DFT results

Calculations on a (10-10) slab of TiNbSi (No. 189) (17.6 Å thin film) with DFT (r2SCAN) yield a calculated bandgap energy of 0.00 eV.
With hybrid DFT (HSE06), we obtain for a (110) slab of FeCoPdNi (No. 99) (3.6 Å thin film) a calculated bandgap energy of 0.00 eV.
Calculations on a (001) slab of NaGaAs (No. 12) (21.3 Å thin film) with HISS yield a calculated bandgap energy of 1.02 eV.
With HISS+SOC, we obtain for a (110) slab of Cs2Zn2STe2 (No. 12) (4.1 Å thin film) a calculated bandgap energy of 3.54 eV.
Calculations on a (001) slab of cubic V4GaSe8 (10.0 Å thin film) with HISS (remark: doubtful: the cells may differ in a second way, such as a distortion that only some of them made, so their differences needn't come from the stated change) yield a calculated bandgap energy of 1.35 eV. As measured, bulk V4GaSe8 (cubic lacunar spinel, F-43m) has a band gap of 0.17 eV (single crystal, 300 K, infrared reflectivity).
With HSEsol, we obtain for a (11-20) slab of ZnSe (No. 160) (6.0 Å thin film) a calculated bandgap energy of 3.10 eV. Experiment gives ZnSe (F-43m) a band gap of 2.7 eV (p-type).
With DFT (PBEsol), we obtain for a (10-10) surface slab of PrCd2 (thickness ≈ 9 Å) a calculated bandgap energy of 0.00 eV.
With DFT-LDA, we obtain for ordered Hf0.75Zr0.25IrSb (No. 111) a calculated bandgap energy of 0.00 eV.
Calculations on a 2D slab of ordered MoS1.25Se0.5Te0.25 (No. 6) (1 layer thick) with HSE06+D3 yield a calculated bandgap energy of 2.15 eV.
With hybrid DFT (HSE06), we obtain for a (001) surface slab of Fe2PdNi6 (approximately 7 Å thick, indexed in the ordered unit cell, with Mn on the outermost Ni sites) a calculated bandgap energy of 0.00 eV.
With DFT (PBEsol), we obtain for PtNiCu2Al6 (No. 8) a calculated bandgap energy of 0.00 eV.
With PBEsol+D3(BJ), we obtain for a (110) slab of BSi2As (No. 122) (3.6 Å thin film) a calculated bandgap energy of 0.24 eV.
With vdW-DF3-opt2, we obtain for Pd2Au3CuSn6 (No. 12) a calculated bandgap energy of 0.00 eV.
Calculations on a (001) slab of PdAu2Al6 (No. 71) (19.0 Å thin film) with MS0 yield a calculated bandgap energy of 0.00 eV.
With hybrid DFT (HSE06), we obtain for a (101) slab of TaAl6 (No. 139) (8.4 Å thin film) a calculated bandgap energy of 0.00 eV.
Calculations on Mn4Ag3AuCu4Al4 (P-43m) with DFT (PBEsol) yield a calculated bandgap energy of 0.00 eV.
Calculations on NdCrO4 (I41/amd) with PBEsol+U yield a calculated bandgap energy of 0.00 eV.
Calculations on ordered Hf0.5Zr0.5IrW (No. 44) with optB88-vdW yield a calculated bandgap energy of 0.00 eV.
With hybrid DFT (HSE06), we obtain for RbScGeCl6 (P312) a calculated bandgap energy of 4.41 eV.
Calculations on YRh4Ge2 (No. 136) with hybrid DFT (HSE06) yield a calculated bandgap energy of 0.00 eV.
Calculations on a (010) slab of MoRuNi (No. 11) (8.4 Å thin film) with hybrid DFT (HSE06) yield a calculated bandgap energy of 0.00 eV.
With DFT (PBEsol), we obtain for ordered Mg0.4Cd0.5Hg0.1Te (No. 21) a calculated bandgap energy of 1.07 eV.
With hybrid DFT (HSE06), we obtain for Ba2Sr4Te5S (P-1) a calculated bandgap energy of 2.44 eV.
With HISS, we obtain for a (100) slab of RbNa2NiO2 (No. 139) (6.9 Å thin film) a calculated bandgap energy of 2.16 eV.